First-principles data

Q: What does optB86b-vdW give for hexagonal V6PbGe (vanadium lead germanide) [P-6m2]?
A: The calculated band gap is 0.00 eV.

Task: estimate the PBEsol result for monoclinic ordered NiGe0.375Si0.625 [Pm] (ε_biax = -1.5% in the (001) plane).
Answer: longest distance from Si to its first shell of neighbours 2.686 Å and strain normal to the (001) plane 1.562 %

Q: What does LDA give for WMoTe4 [Cm] (at 3 GPa)?
A: The calculated band gap is 0.48 eV.

Task: estimate the PBE result for monoclinic Ta3Nb3C4N2 [Pm] (+3% uniaxial strain parallel to [001]).
Answer: lattice constant a 5.321 Å, lattice constant b 2.950 Å, lattice constant c 9.305 Å, density 10.21 g/cm³, mean distance to the nearest neighbour 2.130 Å and shortest distance from Nb to its first shell of neighbours 2.067 Å

Task: estimate the SCAN result for tetragonal Li-La compound Li3La [P4/mmm].
Answer: volume 27.5 Å³ per atom

Q: What does PBE+D3(BJ) give for 1T-tantalum disulphide?
A: The density of states within about 0.2 eV of the Fermi level is 0.462 states/eV per atom, the mean Fermi velocity is 5.633 10⁵ m/s, the shear modulus (Hill average) is 41.40 GPa, the Young's modulus (Hill average) is 98.65 GPa, the elastic constant C11 is 185.5 GPa and the elastic constant C12 is 31.48 GPa.

Task: estimate the r²SCAN result for trigonal Cs4Au6S5 (cesium gold sulfide) [P31m] (under 2 GPa pressure).
Answer: mean electron effective mass 0.63 electron masses

Task: estimate the rVV10 result for skippenite (Bi2Se2Te).
Answer: bulk modulus 38 GPa

Q: What does PBEsol give for Ruddlesden-Popper Ba2SnO4 [I4/mmm]?
A: The lattice constant a is 4.153 Å, the lattice constant c is 13.16 Å, the density is 6.691 g/cm³, the mean distance to the nearest neighbour is 2.220 Å, the shortest distance from Sn to its first shell of neighbours is 2.072 Å and the longest distance from Sn to its first shell of neighbours is 2.077 Å.
In experiments on it, a = 4.14, c = 13.295 Å (K2MgF4 type). In experiments on Ba2SnO4 (I4/mmm), the density is 6.4 g/cm³ (nanostructure, experimental, nanocrystalline powder, hydrostatic in toluene).

Task: estimate the MS2 result for tetragonal ScTaO4 (scandium orthotantalate) [P-4m2].
Answer: calculated smallest direct gap 3.110 eV

Q: What does PBEsol+D3(BJ) give for hexagonal AlBP2 [P-6m2] (under 3 GPa pressure)?
A: The density of states within about 0.4 eV of the Fermi level is 0.286 states/eV per atom.

Task: estimate the PBE result for rhombohedral Cu2GeSiO6 [R3] (remark: doubtful: it includes the strain energy of another functional's geometry).
Answer: formation energy -1.28 eV per atom

Q: What does PBE0@PBE give for cubic MgZnAl4O8 (magnesium zinc aluminum oxide) [F-43m]?
A: The calculated band gap is 7.13 eV.

Q: What does PBEsol give for orthorhombic HfO2 (hafnium dioxide) [Pca21] (ε_biax = -2% in the (001) plane)?
A: The mean in-plane stress, positive in tension is -10.61 GPa.

Task: estimate the PBE result for Cs6Cr2O5 [Cm].
Answer: shortest distance from Cr to its first shell of neighbours 1.786 Å and longest distance from Cr to its first shell of neighbours 1.854 Å

Q: What does PET-OMAD-S (machine-learned potential) give for AgBSn [P63/mmc]?
A: The volume is 17.5 Å³ per atom.

Task: estimate the PBE+D3(BJ) result for Sn4GeSe10 [P-3m1] (+1.2% uniaxial strain along [1-100]).
Answer: mean transverse strain -0.406 %

Task: estimate the LDA result for orthorhombic W-Ru-Ir-Co compound WRuIrCo [Pmmm] (using the NbRuIrCo cell parameters).
Answer: net magnetic moment 0.00 μB per atom

Q: What does PBEsol give for chalcopyrite CuGaTe2 [I-42d]?
A: The volume is 26.8 Å³ per atom.

Task: estimate the PBEsol result for Zn2HfSnO6 [R3] (-0.8% biaxial strain in the (11-20) plane).
Answer: strain normal to the (11-20) plane 0.705 %

Q: What does PBE+U give for tetragonal GdNi2Si3 (gadolinium nickel silicide) [I4/mmm]?
A: The net magnetic moment is 1.20 μB per atom.

Q: What does PBEsol give for monoclinic Pb3C2Ge [Cm]?
A: The density is 8.945 g/cm³, the mean distance to the nearest neighbour is 2.373 Å, the lattice constant a is 17.45 Å, the lattice constant b is 3.874 Å, the lattice constant c is 8.078 Å and the β of the conventional cell is 102.4 °.

Task: estimate the PBEsol result for tetragonal YOCl (yttrium oxide chloride) [P4/nmm].
Answer: volume 16.4 Å³ per atom
In experiments on it, the volume is 16.75 Å³/atom (diffraction).

Q: What does PBEsol give for rhombohedral Pb2HfZrO6 (lead hafnium zirconium oxide) [R3m] (-0.5% uniaxial strain parallel to [11-20])?
A: The volume is 14.3 Å³ per atom.